With revPBE, we obtain for tetrataenite (NiFe) (+1.5% strain applied along the [001] axis) a total magnetic moment per atom of 1.64 Bohr magnetons per atom. Experiment gives unstrained Fe0.5Ni0.5 (alloy, Fm-3m) a saturation moment per atom of 1.65 μB (magnetisation).
With rSCAN, we obtain for body-centered cubic Ni a total magnetic moment per atom of 0.61 Bohr magnetons per atom. Measurements on Ni (bcc, Im-3m) find a saturation moment per atom of 0.52 μB (film under 3.5 nm thick on GaAs(001)).
Calculations on Ca3BiVO7 [I4mm] with DFT (LDA) yield a total magnetic moment per atom of 0.06 Bohr magnetons per atom.
Calculations on CrVCN [P4/mmm] with DFT-PBE (remark: doubtful) yield a total magnetic moment per atom of 0.28 Bohr magnetons per atom.
Calculations on BiFeO3 [No. 160] (at 2.5 GPa) with DFT-PBEsol (remark: doubtful) yield a total magnetic moment per atom of 0.54 Bohr magnetons per atom. Measurements on BiFeO3 (perovskite) find a saturation moment per atom of 0.01 μB (in a saturating field, 5 K, weak ferromagnetism of canted antiferromagnet, epitaxial film, SQUID magnetometry).
With DFT-r2SCAN, we obtain for MoCrSi2 [P21] (-0.8% biaxial strain in the (001) plane) (remark: doubtful) a total magnetic moment per atom of 0.43 Bohr magnetons per atom.
With PBE+U, we obtain for Li2Ti2CrO7 [P21/m] a total magnetic moment per atom of 0.17 Bohr magnetons per atom.
Calculations on NaFeO2 [C2/m] (-2% biaxial strain in the (001) plane) with PBE+U yield a total magnetic moment per atom of 0.00 Bohr magnetons per atom. In the lab, unstrained NaFeO2 (R-3m) shows a saturation moment per atom of 1.25 μB (in a saturating field, pulsed-field magnetization to 25 T).